DFT results

Calculations on L12 Pt3Ni [Pm-3m] (+2.25% shear strain between [110] and [001]) with DFT-PBEsol yield a lowest optical phonon at the zone centre (negative if imaginary) of 119.8 cm⁻¹.
With WC, we obtain for MgScRh4 [F-43m, #216] (with the lattice vectors of MgLaRh4) a calculated band gap of 0.00 eV.
With PET-OMat-S (machine-learned potential), we obtain for Sc5AlN6 [Cmmm] a volume of 11.1 Å³/atom.
With DFT-PBEsol, we obtain for ordered AlP0.25As0.5Sb0.25 [P-42m, #111] a transverse speed of sound in a polycrystal of 3.226 km/s and an elastic Debye temperature of 371.9 K.
With DFT-PBEsol, we obtain for MgZrIrIn [F-43m, #216] a hole mass (harmonic mean over directions) of 0.562 m_e, a shear modulus (Hill average) of 52.61 GPa, a Young's modulus (Hill average) of 140.5 GPa, an elastic constant C11 of 169.0 GPa and an elastic constant C12 of 128.4 GPa.
With PET-OMAD-S (machine-learned potential), we obtain for TaW7 [P4/mmm, #123] a volume of 15.9 Å³/atom.
Calculations on YCuNiP2 [I-4m2, #119] with rSCAN yield a formation energy of -0.89 eV/atom.
Calculations on SrZrCo2 [P4/mmm] (on the lattice of CaZrCo2) with HSE12s yield a calculated band gap of 0.00 eV.
Calculations on TaRhCoZn [I-4m2] (at 10 GPa) with DFT (r2SCAN) (remark: without LO-TO splitting) yield a highest zone-center phonon of 250 cm-1.
With DFT-PBEsol, we obtain for MgZn5O6 [P-3m1, #164] (+0.5% strain applied along the [0001] axis) (remark: doubtful) a mean electronic relative permittivity of 4.987 and a long-wavelength refractive index (mean over directions) of 2.233.
Calculations on white tin (Sn) ((100) biaxial strain, ε = +1.2%) with PET-OMat-S (machine-learned potential) yield a volume of 28.7 Å³/atom. In experiments on unstrained Sn (I41/amd), the volume is 27.06 Å³/atom (298 K, diffraction).
With DFT-PBEsol, we obtain for K6OTe2 [P-3m1] (remark: without LO-TO splitting) a highest zone-center phonon of 290 cm-1.
Calculations on CsK2I3 [P-3m1] with DFT-PBEsol yield a formation energy of -1.66 eV/atom.
With WC, we obtain for ordered LaCo2Sb1.5As0.5 [Amm2, #38] (remark: doubtful: it includes the strain energy of another functional's geometry) an energy of mixing from LaCo2As2 and LaCo2Sb2 in the I4/mmm structure of 0.919 meV/atom.
Calculations on AlHfTaO6 [P4_2nm, #102] (with the lattice vectors of ScHfTaO6) with DFT (r2SCAN) yield a calculated smallest direct gap of 3.322 eV.
With DFT-PBEsol, we obtain for ordered AlP0.2As0.6Sb0.2 [R3m, #160] (remark: doubtful) a static dielectric constant of 11.9.
Calculations on CsRbK2Cd4As4 [C2/m] (+2.4% uniaxial strain along [001]) with BEEF-vdW yield a lowest optical phonon at the zone centre (negative if imaginary) of 34.42 cm⁻¹.
Calculations on Mg3V2O8 [Cmce] (+1% biaxial strain in the (100) plane) with DFT (r2SCAN) yield a longest distance from O to its first shell of neighbours of 1.799 Å and a strain normal to the (100) plane of -0.657 %.
Calculations on Sc6Sb2PS3 [C2/m, #12] with PET-OMAD-S (machine-learned potential) (remark: without LO-TO splitting) yield a highest zone-center phonon of 322 cm-1.
Calculations on ordered Sc0.5In0.25Ga0.25N [R-3m, #166] with DFT (r2SCAN) yield a hole mass (harmonic mean over directions) of 0.629 m_e.
With DFT-PBEsol, we obtain for ZrTa2Mo [P4/mmm, #123] a resistivity times mean free path, ρλ (mean over directions) of 6.903 10⁻¹⁶ Ω m², a resistivity times mean free path, ρλ (in the basal plane) of 5.869 10⁻¹⁶ Ω m², a resistivity times mean free path, ρλ (along c) of 10.65 10⁻¹⁶ Ω m², a Poisson's ratio (Hill average) of 0.384, a longitudinal speed of sound in a polycrystal of 4.246 km/s and a transverse speed of sound in a polycrystal of 1.841 km/s.
Calculations on TaZn2Si [P4/mmm, #123] with vdW-DF2 (remark: doubtful: it relaxed to a cell whose proportions differ from the given one's by over 8%) yield a resistivity times mean free path, ρλ (in the basal plane) of 10.11 10⁻¹⁶ Ω m² and a resistivity times mean free path, ρλ (along c) of 12.03 10⁻¹⁶ Ω m².
Calculations on Bi2Sn3P6 [R3m, #160] with SevenNet-l3i5 (machine-learned potential) yield a formation energy of 0.07 eV/atom.
Calculations on Zr2VS2Se4 [P3m1, #156] with DFT (r2SCAN) (remark: doubtful: it includes the strain energy of another functional's geometry) yield a formation energy of -1.36 eV/atom.
Calculations on Ag2LaPtGa [I4mm, #107] (with the lattice vectors of Mg2LaPtGa) with rVV10 yield a density of states within about 0.2 eV of the Fermi level of 0.459 states/eV per atom.
With DFT (r2SCAN), we obtain for ordered In0.25Al0.75As0.5Sb0.25P0.25 [Pm, #6] an electron effective mass of 0.15 m_e.
Calculations on Sc3C [P6_3/mcm, #193] with SevenNet-0 (machine-learned potential) yield a formation energy of -0.33 eV/atom.
Calculations on zinc-blende ZnS [F-43m] with DFT (LDA) yield a calculated band gap of 2.37 eV. When it is measured, the band gap is 3.8 eV (sphalerite, p-type).
With r2SCAN-L, we obtain for Cs3AgTe [P6_3/m, #176] (-1.5% strain along the [0001] axis, no transverse cell relaxation) (remark: doubtful) a density of states within about 0.2 eV of the Fermi level of 0.381 states/eV per atom.
Calculations on hexagonal MoTe2 (under 1 GPa pressure) with HSE03 yield a calculated band gap of 0.96 eV. As measured, MoTe2 (2H, P63/mmc) at ambient pressure has a band gap of 1.0 eV.
With WC, we obtain for Sr4SnS5 [I4/mmm] an electron effective mass of 0.17 m_e.
Calculations on As2O2Te [I4/mmm, #139] with DFT (LDA) yield a volume of 15.2 Å³/atom.